Simulation summary

| crystal | symmetry | system | theory | remark | result | observed |
|---|---|---|---|---|---|---|
| trigonal Ba₃HfSn₂O₉ | P-3m1 | - | PBEsol | - | volume 14.1 Å3/atom | - |
| tetragonal Hf₂GaSb₃ | P-4m2 | - | r²SCAN | - | lattice parameter a 3.911 angstrom; cell parameter along the c axis 8.677 angstrom; mass density 9.906 g/cc; average nearest-neighbor distance 2.899 angstrom; smallest first-neighbour distance of hafnium 2.966 angstrom; longest Hf–neighbour distance in the first coordination sphere 3.088 angstrom | a = 3.898, c = 8.627 Å (X-ray powder diffraction) |
| rhombohedral GaAl₂BP₄ | R3m | -1.2% biaxial strain in the (0001) plane | r²SCAN | - | lattice parameter a 3.672 angstrom; cell parameter along the c axis 36.92 angstrom; mass density 2.987 g/cc; average nearest-neighbor distance 2.203 angstrom; smallest first-neighbour distance of aluminum 2.299 angstrom; longest Al–neighbour distance in the first coordination sphere 2.372 angstrom | - |
| orthorhombic Hg₃PbS₃Te | Pmn2₁ | - | PBEsol | - | directional harmonic mean hole mass ⟨1/m_h*⟩⁻¹ 0.568 mₑ; G_Hill 8.51 GPa; polycrystalline Young's modulus (Hill) 23.34 GPa; ν_VRH 0.372; aggregate compressional wave velocity V_P 2.294 km s⁻¹ | - |
| 2H-ScCuO₂ | P6₃/mmc | +2.25% shear strain between [0001] and [11-20] | r²SCAN | without LO-TO splitting | highest-frequency Γ mode without LO–TO splitting 749 1/cm | - |
| Sr2HgI4 | R-3m | - | LDA | - | minimum optical phonon frequency ω_min at the Γ point (imaginary modes negative) 23.60 1/cm | - |
| HfPtSi | F-43m | - | PBEsol | - | static ε_r 19.1 | - |
| Kr | P63/mmc | - | PET-OMat-S+D3(BJ) (machine-learned potential) | - | volume 51.8 Å3/atom | - |
| orthorhombic Al₃NPAs | Imm2 | -1% biaxial strain in the (001) plane | PBEsol on HSE06 bands + SOC | - | electron mobility averaged over all directions at 300 K 1009 cm²/Vs; μ_n (∥ strain plane, avg., 300 K) 851.8 cm²/Vs | - |
| cubic La₂Rh | Fm-3m | - | optPBE-vdW | - | minimum optical phonon frequency ω_min at the Γ point (imaginary modes negative) 85.26 1/cm | - |
| rhombohedral Ce₂TiAlO₆ | R-3 | - | HSE06 | - | max. atomic spin moment m_s 0.990 μB | - |
| tetragonal Hg₂STe | P-4m2 | +2% biaxial strain in the (001) plane | LDA | - | ΔE vs. the undeformed cell 3.041 meV per atom; average of the two in-plane principal stresses (tension taken as positive) 0.793 GPa | - |